Pd2Ag7Cu3Sn4 in Pm by SCAN (remark: doubtful: it includes the strain energy of another functional's geometry) -> ΔE_f -0.04 eV per atom
rocksalt CTi by PBE -> mean atomic volume 10.2 Å3/atom [expt.: volume 10.13 Å³/atom (diffraction)]
O₂Sn in P6₂22, constrained to the TiO₂ lattice by HSE03 -> calculated minimum direct band gap 3.656 eV [expt.: unstrained O2Sn (rutile, P42/mnm): band gap 3.7 eV (0 K)]
AlCoNb in Amm2, ε_[010] = -0.5%, uniaxial by PET-OMat-S (machine-learned potential) -> E_strain 0.319 meV per atom, uniaxial stress (tension positive) -1.381 GPa
Br₂Cl₃F₃ in Cm, +1.5% (001) biaxial strain by HSE06@PBE -> calculated minimum direct band gap 3.167 eV
B₂N₃Sb in Cmc2₁ by SevenNet-l3i5 (machine-learned potential) -> ΔE_f -0.37 eV per atom
Al₁₂Mo₂NbTa in Pmmm, -1.5% (001) biaxial strain by r²SCAN -> lattice parameter a 3.734 Å, b 7.545 Å, unit-cell parameter c 8.468 Å, calculated density 5.495 g/cm³, mean nearest-neighbour (NN) spacing 2.646 Å, d_min(Mo–first shell) 2.604 Å
MnO₆RbSe₂ in P6₃mc by PBE+U -> ΔE_f -1.62 eV per atom
HfO₄Sn in R3̄m by LAK -> CBM effective mass 0.38 m₀
ordered Mg₀.₅Zn₀.₅Br₂ in Cmmm by GW (G0W0 from PBE) -> calculated energy gap 4.08 eV
SnCdSeTe, sheet by WC (remark: doubtful) -> work function φ 4.47 eV
GeHgNa₂O₄ in Pmm2, at 4.5 GPa by PBE0 -> calculated energy gap 1.82 eV
ZrSi7C8 in P3m1 by PBEsol -> calculated density 3.630 g/cm³, mean nearest-neighbour (NN) spacing 1.907 Å, lattice parameter a 3.122 Å, unit-cell parameter c 20.80 Å, avg. NN distance at the Zr site (4 neighbors) 2.117 Å
AgBi₃Na₂S₆ in C2/m, +1% (001) biaxial strain by PBE -> lattice parameter a 21.18 Å, b 4.094 Å, unit-cell parameter c 7.067 Å, calculated density 5.601 g/cm³, mean nearest-neighbour (NN) spacing 2.851 Å, d_min(Na–first shell) 2.900 Å
Li3Sb in Fm-3m by PBE+D3 -> mean atomic volume 16.6 Å3/atom [expt.: volume 17.64 Å³/atom (diffraction)]
AlAs₄GaIn₂ in P4̄m2 by r²SCAN -> ΔE_f -0.45 eV per atom
Pb₄S₄SnTe in R3m, ε_[010] = +3%, uniaxial by HSE03 -> calculated minimum direct band gap 0.464 eV
GePb₂STe₂ in P3m1 by GLLB-SC -> CBM effective mass 0.16 m₀
As₂PTlZn₃ in P6̄m2, -0.5% (0001) biaxial strain by r²SCAN -> lattice parameter a 3.933 Å, unit-cell parameter c 11.24 Å, calculated density 6.410 g/cm³, mean nearest-neighbour (NN) spacing 2.499 Å, d_min(P–first shell) 2.270 Å, maximum first-shell bond length around phosphorus 2.407 Å
zinc-blende CdTe in F-43m, -2.4% uniaxial strain along [110] by revPBE -> m_h* (harmonic average over directions) 0.166 m₀ [expt.: unstrained CdTe (F-43m): hole mass 0.72 mₑ (of the heavy hole)]
OSZr in P4̄m2, at 15 GPa by PBE0@PBE -> calculated energy gap 4.11 eV
PbZrNAs in P3m1, at 4 GPa by rev-vdW-DF2 -> average DOS within approximately ±0.2 eV of the Fermi level 0.396 states/eV per atom, average Fermi velocity 7.246 10⁵ m/s
ordered Si₀.₅Ge₀.₅O₂ in Cmmm by MACE-MPA-0 (machine-learned potential) -> K_0 246 GPa
MoReS₃Se in P6̄m2, +1% (0001) biaxial strain by PBE -> calculated energy gap 0.00 eV